Calculated properties

ordered AgI<sub>0.5</sub>Br<sub>0.5</sub> (space group P4/mmm, #123) was studied in PBEsol, where its theoretical density equals 7.046 g/cm3, its mean NN distance equals 2.895 Å, its average distance from Br to its 6 nearest neighbors equals 2.920 Å and its average distance from I to its 6 nearest neighbors equals 2.920 Å.

Within PET-OMat-S (machine-learned potential), ordered Cr<sub>6</sub>Cd<sub>0.5</sub>Hg<sub>0.5</sub>Ge (space group Fm-3, #202) is found to have a V/N of 12.9 Å³/atom.

ordered Sn<sub>0.75</sub>Ge<sub>0.25</sub>Te<sub>0.5</sub>Se<sub>0.5</sub> (space group Cm, #8) was studied in PBEsol, where its average distance from Te to its 6 nearest neighbors equals 3.045 Å and its average distance from Se to its 6 nearest neighbors equals 3.037 Å.

A (11-20)-oriented surface of AlIn<sub>2</sub>NP<sub>2</sub> (space group P3m1, #156) (5.8 Å film) was studied in PBEsol+D3(BJ), where its electron affinity equals 4.35 eV.

SnSSe (space group P3m1, #156) was studied in revPBE+D3(BJ), where its calculated maximum bandgap in the neighbourhood of the Fermi energy equals 0.370 eV and its calculated energy of the lowest unoccupied state relative to the highest occupied state equals 0.370 eV. In experiments on SnSSe (alloy, P-3m1), the band gap is 1.59 eV (nanostructure, diffuse reflectance).

Neutral Sc on the Sb site in ScGe<sub>2</sub>SbTe<sub>5</sub> (space group P3m1, #156) (36-atom cell, from the pure elements) was studied in rev-vdW-DF2, where its formation energy E<sub>f</sub> equals -2.54 eV.

Within PET-OMAD-S (machine-learned potential), Na<sub>6</sub>AsPSe<sub>8</sub> (space group P-4, #81) is found to have a formation energy per atom of -0.71 eV/atom.

Within PBEsol, a neutral N-site vacancy (site 2 of 2) in Si<sub>4</sub>N<sub>4</sub>SeO (space group Cm, #8) (30-atom cell, from the pure elements) (remark: doubtful) is found to have a formation energy E<sub>f</sub> of 4.95 eV.